DFT results

## rock-salt ScN in Fm-3m, cubic
PET-OMAD-S (machine-learned potential) results
E_form: -2.1 eV atom⁻¹
experiment: formation enthalpy -313.8 kJ/mol (cubic, 298 K)

## Sr2HfPbO6 in Fm-3m
DFT-PBE results
hole conductivity effective mass (directional harmonic mean): 1.296 m0
G_H: 67.48 GPa
Hill-averaged Young's modulus: 173.4 GPa
single-crystal elastic constant C11: 257.9 GPa
single-crystal elastic constant C12: 72.78 GPa

## Na3CaYSe4 in P-43m
DFT-PBEsol results
remark: doubtful
minimum optical phonon frequency ω_min at the Γ point (imaginary modes negative): 40.84 cm-1

## AuBi3 in P4/mmm, tetragonal
SevenNet-0 (machine-learned potential) results
E_form: 0.1 eV atom⁻¹

## VFeC in P3m1, trigonal, +1.6% uniaxial strain along [0001]
PW91 results
magnetization M: 0.4 Bohr magnetons per atom

## ordered Mg0.5Zn0.5Se in P3m1, trigonal
PBEsol+U results
elastic-constant Debye temperature T_D: 244.9 K

## simple cubic Sb
DFT-PBE results
density of states N(E) averaged over approximately E_F ± 0.2 eV: 0.500 states/eV per atom
average electron speed at the Fermi level: 15.60 10⁵ m/s

## ordered Mg0.5Zn0.5F2 in Cmmm, orthorhombic, +1.6% uniaxial strain along [010]
HSE06@PBE results
computed bandgap energy: 7.7 eV

## Li5Ti2Ni5O12 in C2, monoclinic
DFT-r2SCAN results
magnetization M: 0.0 Bohr magnetons per atom

## BaPbTi2O6 in I4mm, tetragonal, +2% biaxial strain in the (110) plane, other dimensions held
DFT-PBEsol results
remark: doubtful: it relaxed to a cell whose proportions differ from the given one's by over 8%
E_strained − E_unstrained: 7.659 meV atom⁻¹
half-trace of the in-plane stress tensor (compression negative): 4.436 GPa

## Bi2Te in P4/nmm, tetragonal
rev-vdW-DF2 results
atomic volume: 32 A^3/atom

## AlAsS2Se2 in P-4, tetragonal, +2% uniaxial strain along [110]
PET-OMat-S+D3(BJ) (machine-learned potential) results
atomic volume: 26 A^3/atom

## LiBiO3 in R3c, rhombohedral
DFT (LDA) results
minimum optical phonon frequency ω_min at the Γ point (imaginary modes negative): 148.0 cm-1

## δ-WN
SevenNet-0 (machine-learned potential) results
G_H: 95.74 GPa
Hill-averaged Young's modulus: 265.6 GPa
energy difference ΔE with respect to the wurtzite phase: 14.13 meV atom⁻¹
experiment: WN (phase not stated): Young's modulus 390 GPa (single crystal)

## LiScS2 in R-3m, rhombohedral, -2% biaxial strain in the (0001) plane
PET-OMAD-S+D3(BJ) (machine-learned potential) results
E_strained − E_unstrained: 6.436 meV atom⁻¹
half-trace of the in-plane stress tensor (compression negative): -3.233 GPa

## AlB3N4 in Imm2, at 2 GPa
PBE+D3(BJ) results
electron effective mass: 0.55 m0

## ordered In0.25Ga0.75Se in P3m1, trigonal
GW (G0W0 from PBE) results
computed minimum direct band gap: 1.494 eV

## Li6NBr3 in I4/m, tetragonal, -4.5% uniaxial strain along [100]
CHGNet 0.3.0 (machine-learned potential) results
E_strained − E_unstrained: 1.531 meV atom⁻¹
σ (uniaxial, tension positive): -0.590 GPa

## MnFePd3Ni3 in P-4m2, tetragonal, +1% biaxial strain in the (001) plane, other dimensions held
DFT-PBEsol results
average distance from each atom to its closest neighbor: 2.562 angstrom
shortest Mn–neighbor distance in the first coordination shell: 2.627 angstrom
longest Mn–X distance (X = first-shell neighbor): 2.715 angstrom

## SnSi6C7 in R3m
SCAN results
computed minimum direct band gap: 2.715 eV

## CaCrCl5 in C2/c, monoclinic
DFT-PBE results
electron effective mass: 1.16 m0

## ordered Hf0.5Zr0.5O2 in Cmmm, orthorhombic, +1.6% uniaxial strain along [001], other dimensions held
DFT-PBEsol results
remark: without LO-TO splitting
ω_max(Γ): 768 cm-1

## face-centered cubic Ru
DFT-PBE results
single-crystal elastic constant C44: 241.3 GPa
Poisson's ratio ν_H in the Hill approximation: 0.253
polycrystalline longitudinal sound velocity: 6.747 km s⁻¹
v_t (polycrystal): 3.880 km s⁻¹
elastic-constant Debye temperature T_D: 534.7 K
experiment: Ru (P63/mmc): transverse speed of sound 3.93 km/s (single crystal, 295 K); Ru (hcp, P63/mmc): Poisson's ratio 0.25 (298 K, annealed), longitudinal speed of sound 6530 m/s, or 6.53 km/s (293 K); Ru (hexagonal, P63/mmc): Debye temperature 600 K (approximate)

## columbite-type SnO2
DFT-r2SCAN results
remark: doubtful: it includes the strain energy of another functional's geometry
E_form: -1.9 eV atom⁻¹
experiment: SnO2 (tetragonal, P42/mnm): formation enthalpy -581 kJ/mol (293 K)

## In2CO in P3m1, trigonal
optB88-vdW results
atomic volume: 17 A^3/atom

## CuBr in Fm-3m, cubic
HSE03 results
computed minimum direct band gap: 3.411 eV
experiment: CuBr (cubic, F-43m): band gap 2.94 eV (293 K)

## LuTiSi in P4/nmm, tetragonal
DFT-r2SCAN results
density of states N(E) averaged over approximately E_F ± 0.2 eV: 0.790 states/eV per atom

## SnSi7C8 in P3m1
GFN1-xTB (tight binding) results
electron effective mass: 0.74 m0

## PbO, isolated sheet
PW91 results
electron affinity: 2.1 eV

## In2NAs in R3m
DFT-PBEsol results
density of states N(E) averaged over approximately E_F ± 0.2 eV: 0.152 states/eV per atom

## DyTaO4 in P2/c, -2% uniaxial strain along [010]
r2SCANh results
remark: not the ground state
maximum local spin moment: 4.941 μB

## InS in Fm-3m, cubic
SCAN results
density of states N(E) averaged over approximately E_F ± 0.2 eV: 0.470 states/eV per atom
average electron speed at the Fermi level: 7.955 10⁵ m/s